Calculated properties

orthorhombic Mg2In2I3BrCl2 (space group Fmmm, orthorhombic) by MACE-MPA-0 (machine-learned potential) => volume 32 Å³ per atom
cubic Ta3Ru (space group Pm-3n, cubic) by MACE-MPA-0 (machine-learned potential) => volume 17 Å³ per atom
rhombohedral Cd4N2BrI (space group R-3m, rhombohedral) by r²SCAN => volume 20 Å³ per atom
rocksalt caesium fluoride (space group Fm-3m, cubic) by WC => volume 27 Å³ per atom [observed: volume 27.11 Å³/atom (diffraction)]
cubic Pt6MgAl (space group Fm-3m, cubic) by HSE => volume 15 Å³ per atom
rhombohedral YZrFeAl3 (space group R3m, rhombohedral) by r²SCAN => volume 18 Å³ per atom
hexagonal Sc4SbGaN2 (space group P-6m2, hexagonal) by PET-OMat-S (machine-learned potential) => volume 17 Å³ per atom
orthorhombic CuAl3 (space group Pmmn, orthorhombic) by EAM (force field) => volume 16 Å³ per atom
trigonal SiBiS3 (space group P-31m, trigonal) by r²SCAN+D3(BJ) => volume 24 Å³ per atom
orthorhombic La2CuAuZn4SnGe (space group Amm2, orthorhombic) by HISS => volume 21 Å³ per atom
rhombohedral rhenium triboride (space group R-3m, rhombohedral) by vdW-DF3-opt2 => volume 9 Å³ per atom
L12 Ni3Sn by OFR2 => volume 12 Å³ per atom [observed: volume 13.03 Å³/atom (diffraction)]
rhombohedral NiAuCd2 (space group R3m, rhombohedral) by r²SCAN => volume 17 Å³ per atom
trigonal AlSBr (space group P3m1, trigonal) by rev-vdW-DF2 => volume 22 Å³ per atom
rhombohedral Sc2SiGeSe6 (space group R3, rhombohedral) by MACE-MPA-0+D3(BJ) (machine-learned potential) => volume 24 Å³ per atom
monoclinic Na2In2OSe3 (space group C2, monoclinic) by MACE-MPA-0+D3(BJ) (machine-learned potential) => volume 24 Å³ per atom